the UFeB4 (001) surface (space group Pbam, No. 55) was studied in r2SCAN+rVV10, where its surface energy equals 3.1 J/m².
Within r²SCAN, FeCo7 (space group Fm-3m) is found to have a mean energy of a set of vacancies of 1.85 eV.
Within HSE, orthorhombic lanthanum gallate (space group Pnma, No. 62) is found to have a calculated band gap of 5.5 eV. When it is measured, the band gap is 4.4 eV.
the InWO4 (100) surface (space group P2/c, No. 13) was studied in r²SCAN, where its surface energy equals 0.6 J/m².
Within r2SCAN+rVV10, the AgCuGa2O4 (11-20) surface (space group P-6m2, No. 187) is found to have a surface energy of 1.4 J/m².
Within r²SCAN, the CdIn4As4S (11-20) surface (space group R3m, No. 160) is found to have a surface energy of 0.5 J/m².
the LaCu3 (100) surface (space group Cmcm, No. 63) (slab: large) was studied in RPBE, where its adsorption energy of S by RPBE equals -2.49 eV.
Within r²SCAN, the Ti6ZnGa (20-21) surface (space group P-6m2, No. 187) is found to have a surface energy of 1.9 J/m².
InSiS3 (space group R-3, No. 148) was studied in r²SCAN, where its density-of-states mass of the electrons equals 0.28 mₑ, its density-of-states mass of the holes equals 2.35 mₑ, its electrons' least distance to the next band, among the states near their edge equals 1.00 eV, its electron mass in the lightest direction equals 0.24 mₑ, its electron mass in the heaviest direction equals 0.40 mₑ and its distance from the electrons' edge to the other spin's equals 0.00 eV.
Within r2SCANh, CaCu2V2O8 (space group P21/c, No. 14) is found to have a volume of 13 Å³ per atom.
Within derived from a search for surface states (r2SCAN), Ca4HfN4 (space group P-1, No. 2) is found to have a share of the crystal's semilocal gap that the face keeps of 66 %.
Within r²SCAN, the RuSeS (110) surface (space group P213, No. 198) is found to have a surface energy of 1.4 J/m².